crystal, symmetry, system, theory, remark, result, measured
Co1 Pd4 Zn1, P4/mmm, -, rVV10, doubtful, "E_MCA (positive: easy axis, negative: easy plane) -0.043 meV atom⁻¹", -
C1 Na1, Fm-3m, -, PBEsol, -, E_f 2.63 eV atom⁻¹, Na2C2 (I41/acd): formation enthalpy 17.18 kJ/mol (298 K)
C2H4N2S2, P2_1/c, at 4 GPa, HSE06+D3(BJ), without LO-TO splitting, highest-frequency Γ mode without LO–TO splitting 3214 1/cm, -
Ba3 O10 Sr1 Ti4, I4/mmm, -, r²SCAN, -, lowest zone-center optical phonon frequency (negative if imaginary) -77.36 1/cm, -
rock-salt InN, Fm-3m, -1.6% biaxial strain in the (001) plane, GFN1-xTB (tight binding), without LO-TO splitting, highest-frequency Γ mode without LO–TO splitting 287 1/cm, "InN (F-43m): highest zone-centre phonon 457 cm⁻¹ (film, Raman scattering)"
Al3 In2 N7 Sc2, I4/mmm, +1.5% isotropic strain within the (001) plane, r²SCAN, -, atomic volume 10.8 Å³/atom, -
Ca1 Se2 Te1, P4mm, -, r²SCAN, -, atomic volume 27.6 Å³/atom, -
Cs5AgO2Te, P4/mmm, -, GAM, -, E_f -0.81 eV atom⁻¹, -